Computed values

Within r²SCAN, LiRuO2 (C2/m) is found to have a largest atomic moment of 0.64 μB, a magnetisation of 0.00 T and a lead of parallel spins over the best other order of -1 meV per magnetic atom.
Within r²SCAN, Ti2MnCo3 (R-3m) is found to have a largest atomic moment of 2.81 μB, a magnetisation of 0.71 T, a size of the spin polarisation at Fermi level of 13 % and a lead of parallel spins over the best other order of 103 meV per magnetic atom.
ScMnAl (Imma) was studied in r²SCAN, where its largest atomic moment equals 3.51 μB, its magnetisation equals 0.00 T, its size of the spin polarisation at Fermi level equals 0.00 % and its lead of parallel spins over the best other order equals -41 meV per magnetic atom.
Within r²SCAN, La2Si (I4/mcm) is found to have a largest atomic moment of 0.22 μB, a magnetisation of 0.00 T, a size of the spin polarisation at Fermi level of 0.00 % and a lead of parallel spins over the best other order of -25 meV per magnetic atom.
Within r²SCAN, LiNi8Ga3O16 (Pm) is found to have a largest atomic moment of 1.70 μB and a lead of parallel spins over the best other order of -47 meV per magnetic atom.
Within r²SCAN+rVV10, pyrochlore In2Ru2O7 (remark: the magnetic order is undecided) is found to have a largest atomic moment of 1.17 μB and a magnetisation of 0.00 T.
Within r²SCAN, AgFeO2 (Pna21) is found to have a largest atomic moment of 3.53 μB, a magnetisation of 0.00 T and a lead of parallel spins over the best other order of -393 meV per magnetic atom.
Fe9GaGe2 (I4/mmm) was studied in r²SCAN, where its largest atomic moment equals 2.73 μB, its magnetisation equals 1.82 T, its size of the spin polarisation at Fermi level equals 43 % and its lead of parallel spins over the best other order equals 47 meV per magnetic atom.
Within r²SCAN, V2W2AlC3 (P63/mmc) (remark: the magnetic order is undecided) is found to have a largest atomic moment of 0.29 μB, a magnetisation of 0.00 T, a size of the spin polarisation at Fermi level of 0.00 % and a lead of parallel spins over the best other order of -1 meV per magnetic atom.
Within r²SCAN+rVV10, Ge31TcTe8Se24 (R3m) is found to have a largest atomic moment of 3.52 μB, a magnetisation of 0.00 T and a lead of parallel spins over the best other order of -43 meV per magnetic atom.
Within r²SCAN+U, GdBi23Cu8O48 (C2) (remark: the magnetic order is undecided) is found to have a largest atomic moment of 6.86 μB, a magnetisation of 0.07 T and a lead of parallel spins over the best other order of 0.0 meV per magnetic atom.
Within r²SCAN+rVV10, Cs2F (P63/mmc) (remark: the magnetic order is undecided) is found to have a largest atomic moment of 0.01 μB, a magnetisation of 0.01 T and a size of the spin polarisation at Fermi level of 4 %.
diiron phosphide (R-3m) was studied in r²SCAN, where its largest atomic moment equals 2.37 μB, its magnetisation equals 0.00 T, its size of the spin polarisation at Fermi level equals 0.00 % and its lead of parallel spins over the best other order equals -162 meV per magnetic atom. Measurements on Fe2P (P-62m) find an ordered moment of 1.7 μB (single crystal, for Fe, 77 K, polarized neutron diffraction at liquid-nitrogen temperature) and a saturation moment per atom of 0.98 μB (single crystal, 4.2 K, magnetization along the principal axes).
Ra7Ti8O24 (Pm-3m) was studied in r²SCAN+rVV10 (remark: the magnetic order is undecided), where its largest atomic moment equals 0.12 μB, its magnetisation equals 0.04 T, its size of the spin polarisation at Fermi level equals 94 % and its lead of parallel spins over the best other order equals 2 meV per magnetic atom.
Ca8Ge15MoO40 (Pm) was studied in r²SCANh (remark: the magnetic order is undecided), where its largest atomic moment equals 0.96 μB and its magnetisation equals 0.03 T.
Within r²SCAN, La3Ge2Si (Pnma) is found to have a largest atomic moment of 0.07 μB, a magnetisation of 0.00 T, a size of the spin polarisation at Fermi level of 0.00 % and a lead of parallel spins over the best other order of -5 meV per magnetic atom.
CsLa2Ti6Bi10 (Fmmm) was studied in r²SCAN+rVV10 (remark: the magnetic order is undecided), where its largest atomic moment equals 0.07 μB, its magnetisation equals 0.01 T, its size of the spin polarisation at Fermi level equals 5 % and its lead of parallel spins over the best other order equals 2 meV per magnetic atom.
Within r²SCAN, Co18Au20Ge3 (I4/mmm) (remark: the magnetic order is undecided) is found to have a largest atomic moment of 2.09 μB, a magnetisation of 0.65 T, a size of the spin polarisation at Fermi level of 44 % and a lead of parallel spins over the best other order of 0.0 meV per magnetic atom.
Within r²SCAN, NaY11Zr3TcO24 (P1) (remark: the magnetic order is undecided) is found to have a largest atomic moment of 3.01 μB, a magnetisation of 0.10 T and a lead of parallel spins over the best other order of 0.0 meV per magnetic atom.
Hf2Fe3Si (P6_3/mmc) was studied in r²SCAN, where its largest atomic moment equals 2.09 μB, its magnetisation equals 0.61 T, its size of the spin polarisation at Fermi level equals 15 % and its lead of parallel spins over the best other order equals 10 meV per magnetic atom.
NbVO4 (Pbcn) was studied in HSE, where its largest atomic moment equals 1.50 μB, its magnetisation equals 0.18 T and its lead of parallel spins over the best other order equals -8 meV per magnetic atom.
Within r²SCAN, MgGa3Ru4(BO3)8 (R-3) is found to have a largest atomic moment of 0.78 μB, a magnetisation of 0.16 T, a size of the spin polarisation at Fermi level of 100 % and a lead of parallel spins over the best other order of 5 meV per magnetic atom.
Within r²SCAN+U, Ni6PtO8 (Fm-3m) is found to have a largest atomic moment of 1.67 μB, a magnetisation of 0.00 T and a lead of parallel spins over the best other order of -97 meV per magnetic atom.
Within r²SCAN+D4, tantalum ditelluride (R3m) is found to have a largest atomic moment of 0.47 μB, a magnetisation of 0.00 T and a lead of parallel spins over the best other order of -13 meV per magnetic atom.
Within r²SCAN+U, Mn2Si(P2O7)2 (C2/c) is found to have a largest atomic moment of 4.21 μB, a magnetisation of 0.00 T and a lead of parallel spins over the best other order of -3 meV per magnetic atom.
CoNi3Pt2 (P2/m) was studied in r²SCAN, where its largest atomic moment equals 2.12 μB, its magnetisation equals 0.82 T, its size of the spin polarisation at Fermi level equals 64 % and its lead of parallel spins over the best other order equals 21 meV per magnetic atom.
Within r²SCAN, FeNi4Cd (F-43m) is found to have a largest atomic moment of 3.37 μB, a magnetisation of 0.82 T, a size of the spin polarisation at Fermi level of 57 % and a lead of parallel spins over the best other order of 42 meV per magnetic atom.
MnSn3O8 (P2/c) was studied in r²SCAN+rVV10, where its largest atomic moment equals 2.46 μB, its magnetisation equals 0.00 T and its lead of parallel spins over the best other order equals -5 meV per magnetic atom.
FeCo3Ga2 (P4/mmm) was studied in r²SCAN, where its largest atomic moment equals 3.07 μB, its magnetisation equals 0.87 T, its size of the spin polarisation at Fermi level equals 14 % and its lead of parallel spins over the best other order equals 18 meV per magnetic atom.
Within r²SCAN+rVV10, Na3W10Si16 (I4/mmm) (remark: the magnetic order is undecided) is found to have a largest atomic moment of 0.28 μB, a magnetisation of 0.03 T, a size of the spin polarisation at Fermi level of 11 % and a lead of parallel spins over the best other order of 0.0 meV per magnetic atom.
Ti4Nb2S9 (P-3m1) was studied in r²SCAN+rVV10 (remark: the magnetic order is undecided), where its largest atomic moment equals 0.47 μB, its magnetisation equals 0.04 T, its size of the spin polarisation at Fermi level equals 43 % and its lead of parallel spins over the best other order equals -1 meV per magnetic atom.
Within r²SCAN+U, cubic cobalt(II,III) oxide is found to have a largest atomic moment of 2.45 μB, a magnetisation of 0.00 T and a lead of parallel spins over the best other order of -17 meV per magnetic atom. Experimentally, it has an ordered moment of 3.02 μB (normal spinel, for Co).